First-principles data

Task: estimate the hybrid DFT (HSE06) result for a Zr atom occupying a Ta lattice site (Zr_Ta) (site 2 of 2) in beta-BiTaO₄ (1/4 substitution).
Answer: theoretical widest band gap in the vicinity of the Fermi level 2.864 eV, theoretical energy gap between occupied and unoccupied states 0.828 eV, M_tot per cell 1 μB and largest atomic spin magnetic moment 0.237 μB
Measurements on undoped BiTaO4 (P-1) find a band gap of 2.77 eV (powder, UV-visible diffuse reflectance).

Q: What does hybrid DFT (HSE06) give for the (100) surface of yttrium silver selenide (YAgSe₂) (space group P-42₁m) (16.6-Å-thick slab)?
A: The theoretical Eg (direct) is 2.090 eV.

Task: estimate the r2SCAN+rVV10+SOC result for the (010) surface of Zr₂ZnAl intermetallic (space group Amm2) (8.4-Å-thick slab).
Answer: near-Fermi-level density of states (DOS, window half-width ≈ 0.2 eV) 1.036 states/eV per atom

Q: What does N12 give for neutral Ru on the Al site (Ru_Al) (site 2 of 3) in Ru₂CoNi₂Al₃ intermetallic (space group R3m) (32 atoms per supercell, pure elements as reference) (remark: doubtful: it includes the strain energy of another functional's geometry)?
A: The defect formation enthalpy ΔHf is 2.8 eV.

Q: What does MACE-MPA-0 (machine-learned potential) give for a neutral missing Ni atom (v_Ni) (site 1 of 2) in MnNi₆Zn intermetallic (space group P-6m2) (24 atoms per supercell, pure elements as reference)?
A: The defect formation enthalpy ΔHf is 1.3 eV.

Q: What does hybrid DFT (HSE06) give for a Ge atom occupying an O lattice site (Ge_O) (5-fold site) in gamma-Ba₄Ta₂O₉ (space group P6₃/m) (1/18 substitution)?
A: The average nearest-neighbor distance at the 2-coordinate dopant site is 2.396 Å and the atomic volume change ΔΩ/Ω0 is 1.259 %.

Task: estimate the DFT-PBEsol result for a N atom occupying an O lattice site (N_O) in NiTeO₂ (space group R-3m) (1/16 substitution).
Answer: near-Fermi-level density of states (DOS, window half-width ≈ 0.4 eV) 0.502 states/eV per atom, spin polarization near EF -3.81 % and largest atomic spin magnetic moment 1.334 μB

Task: estimate the DFT (r2SCAN) result for a Pt atom occupying a Pd lattice site (Pt_Pd) in ZrPdIn₅ intermetallic (space group P4/mmm) (1/4 substitution).
Answer: unit-cell parameter a 4.630 Å, cell length c 7.236 Å, average nearest-neighbor distance at the 8-coordinate dopant site 2.776 Å and atomic volume change ΔΩ/Ω0 -0.021 %

Q: What does HISS give for the (010) surface of WGeAs (space group C2/m) (4.9 Å film)?
A: The theoretical band gap is 0.0 eV.

Task: estimate the DFT-PBEsol result for V₂CoPd intermetallic (space group P4/mmm).
Answer: C13 166.5 GPa, C33 374.2 GPa, C44 130.3 GPa, ν_VRH 0.321, speed of sound (longitudinal, polycrystalline) 6.373 km/s and isotropic aggregate VS 3.273 km/s

Task: estimate the DFT (r2SCAN) result for a neutral F interstitial (Fᵢ) in calcium iron nitride (Ca₆FeN₅) (space group P6₃/mcm) (24 atoms per supercell) (remark: doubtful: the average over energy may be far from the value at the Fermi level itself, and can even change the other way).
Answer: near-Fermi-level density of states (DOS, window half-width ≈ 0.4 eV) 0.124 states/eV per atom and spin polarization near EF 85.83 %

Q: What does DFT (r2SCAN) give for NbW₄CN₄ (space group P3m1)?
A: The unit-cell parameter a is 2.893 Å and the cell length c is 14.33 Å.

Task: estimate the hybrid DFT (HSE06) result for the neutral Ga self-interstitial (Gaᵢ) in titanium niobium gallium carbide (TiNbGaC) (space group P6₃mc) (32 atoms per supercell, pure elements as reference) (remark: doubtful: it includes the strain energy of another functional's geometry).
Answer: defect formation enthalpy ΔHf 1.7 eV

Q: What does DFT (r2SCAN) give for a Hg atom occupying an Al lattice site (Hg_Al) in ordered In₀.₃₇₅Ga₀.₃₇₅Al₀.₂₅N (space group C222) (1/4 substitution)?
A: The unit-cell parameter a is 9.441 Å, the unit-cell parameter b is 9.364 Å, the cell length c is 4.685 Å, the average nearest-neighbor distance at the 4-coordinate dopant site is 2.264 Å and the atomic volume change ΔΩ/Ω0 is 2.966 %.

Q: What does hybrid DFT (HSE06) give for the (11-20) surface of ordered LiBa₀.₅Sr₀.₅Bi (space group P-3m1) (9.9-Å-thick slab)?
A: The average distance from each atom to its closest neighbor is 3.006 Å, the z_max − z_min of the slab's atomic positions is 7.686 Å and the shortest interatomic distance is 2.773 Å.

Task: estimate the PET-OMat-S (machine-learned potential) result for sodium lithium manganese iodide (NaLiMnI₄) (space group I-4).
Answer: average volume per atom 43 Å³/atom